Simulation summary

formula, space group, system, method, remark, result, observed
Ir-Be-Zn-Ga compound Ir6BeZnGa4, P4mm, (001) slab, r2SCAN meta-GGA, -, surface energy 2.05 J/m2, -
Mg3WO6 (magnesium tungsten oxide), R-3, -, HSE06 hybrid DFT, -, calculated band gap 4.83 eV, -
GaInCuAgSe4, I-4, -, HSE06 hybrid DFT, -, calculated least direct gap 1.03 eV, -
BeZnSn2As4, I-4, "put: acceptor, on: cation, density: saturated, kelvin: 300, level: hse06-edges", "py-sc-fermi, on r2SCAN's energies with HSE06's band edges", or more, log10 of the dissolved acceptor atoms per cm³ 20.7, -
Mg15TiV4O20 (magnesium titanium vanadium oxide), P21/m, -, r2SCAN+U, the magnetic order is undecided, largest atomic moment 2.18 μB; lead of parallel spins over the best other order -197 meV per magnetic atom, -
BaWS4 (barium tungsten sulfide), Pnma, -, HSE06 hybrid DFT, -, calculated least direct gap 2.34 eV; calculated band gap with spin-orbit coupling 2.18 eV, -
Na2BH4Cl (01-12), P-3m1, -, r2SCAN+rVV10, the crystal distorts in a learned potential, semilocal electron affinity 0.93 eV; semilocal ionisation energy 6.88 eV, -
(NH4)3KSn4F12, P1, -, HSEsol, -, calculated least direct gap 4.64 eV; calculated band gap with spin-orbit coupling 4.62 eV; density 3.28 g/cm³; energy above competing phases 14 meV/atom, -
Sc2RuTe2 (scandium ruthenium telluride), I-42d, (001) slab, r2SCAN meta-GGA, -, surface energy 0.85 J/m2, -
ZnMoN2, P63mc, (10-13) surface, r2SCAN meta-GGA, -, surface energy 2.22 J/m2, -
YMnGe (yttrium manganese germanide), Pnma, -, r2SCAN meta-GGA, -, volume 20.0 Å³/atom, volume = 19.69 Å³/atom (diffraction)
pseudowollastonite-type SrGeO3, -, -, r2SCAN+rVV10, -, density 4.39 g/cm³; energy above competing phases 11 meV/atom; cohesive energy 5.47 eV/atom, "SrGeO3 (triclinic, P-1): density = 4.47 g/cm³ (direct density measurement)"